DFT results

At the revTPSS level, a (110) slab of mercury telluride (HgTe) (film thickness ~12 Å) shows an ionization energy of 4.83 eV.
At the DFT (LDA) level, the (11-20) face of CuPt-ordered In$_{0.5}$Ga$_{0.5}$Sb (film thickness 8.9 Å) shows an ionization energy of 4.72 eV.
According to DFT (r2SCAN), the (110) face of zinc blende magnesium telluride (film thickness 4.6 Å) has an ionization energy of 6.26 eV.
According to PBE+D3(BJ), a 2D slab of tungsten disulfide (WS$_2$) in P6$_3$/mmc, No. 194 (number of layers: 3) has an ionization energy of 5.12 eV. Experimentally, WS2 (R3m) has an ionisation energy of 5.74 eV (film, 1 layer).
According to PBE0@PBE, a $\mathrm{V_{Te}}^{0}$ center (next to 1 Bi and 2 Sb) in a sheet of Bi$_2$InSbTe$_6$ (20-site supercell) (remark: doubtful) has an ionization energy of 4.92 eV.
According to HSE06@PBE, a (100) slab of barium hydride chloride (BaHCl) (thickness ~9 Å, Ca replacing the outermost Ba atoms) has an ionization energy of 6.69 eV.
According to DFT (r2SCAN), the (11-20) face of AlBN$_2$ in R3m, No. 160 (film thickness 7.2 Å) has an ionization energy of 5.01 eV.
At the hybrid DFT (HSE06) level, a 2D slab of indium monoselenide (InSe) shows an ionization energy of 6.35 eV.